Calculated properties

crystal	space group	theory	result	lab value
La12SnSi6	Im-3	DFT (r2SCAN)	orbital-resolved DOS at E_F for La 5d (eV⁻¹ per La atom) 0.77; orbital-resolved DOS at E_F for La 4f (eV⁻¹ per La atom) 0.064; orbital-resolved DOS at E_F for Sn 5s (eV⁻¹ per Sn atom) 0.011; orbital-resolved DOS at E_F for Sn 5p (eV⁻¹ per Sn atom) 0.028; orbital-resolved DOS at E_F for Si 3p (eV⁻¹ per Si atom) 0.083	-
SrMg5Ge2	Immm	DFT (r2SCAN)	average interband dielectric loss factor ε″ over the 800–2500 nm band 22	-
Cs2Rb4Be2O5	C2/m	DFT (r2SCAN)	absolute value of the nuclear quadrupole coupling constant of beryllium 1.53 MHz; highest pure quadrupole resonance frequency of beryllium 0.771 MHz	-
HfTiMnIn	P4mm	DFT (r2SCAN)	d_NN(Ti–Mn) 2.63 Å; d_NN(Hf–Mn) 2.83 Å; d_NN(Ti–In) 2.94 Å	-
Zr3SnC2	P63/mmc	DFT (r2SCAN)	C 2p-band center vs. E_F (occupied states) -3.28 eV	-
C6H4BrNO2	P21/c	r2SCAN+rVV10	average volume per atom 10.9 Å3/atom	volume = 11.62 Å³/atom (120 K, diffraction)
Cs2TlTcCl6	Fm-3m	r2SCAN+rVV10 shifted to the HSE06 gap	direct contribution to the absorption coefficient at 589 nm 3.5 per μm; photovoltaic efficiency limit of a 0.5 μm film from direct optical transitions 9.6 %	-
SrScAs	P4/nmm	r2SCAN+rVV10	wavelength of the dip in reflectivity 620 nm; reflectance at the dip 19 %	-
In2SnBi2	C2/m	r2SCAN+rVV10	electronic density of states at the Fermi level N(E_F) 0.42 per eV per atom	-
Pd4PtAu7	P-3m1	DFT (r2SCAN)	interband imaginary permittivity ε″ at 0.5 eV 48; interband imaginary permittivity ε″ at 0.75 eV 44; interband imaginary permittivity ε″ at 1 eV 39; interband imaginary permittivity ε″ at 1.25 eV 29; interband imaginary permittivity ε″ at 1.5 eV 22; interband imaginary permittivity ε″ at 2 eV 15	-
BaIrN	P42/mmc	DFT (r2SCAN)	ratio of absorption cross-section to particle volume for a small sphere suspended in water at wavelengths of 400 to 700 nm 28 μm²/μm³; ratio of absorption cross-section to particle volume for a small sphere suspended in water at wavelengths of 700 to 1350 nm 4.7 μm²/μm³	-
LaYPd4Ga2	Pmc21	DFT (r2SCAN)	Pd 4d electron count per atom (filled states) 9.3; Pd 4d-band center vs. E_F (occupied states) -3.27 eV; Ga 4s electron count per atom (filled states) 1.2; Ga 4s-band center vs. E_F (occupied states) -6.83 eV; Ga 4p electron count per atom (filled states) 2.2; Ga 4p-band center vs. E_F (occupied states) -2.79 eV	-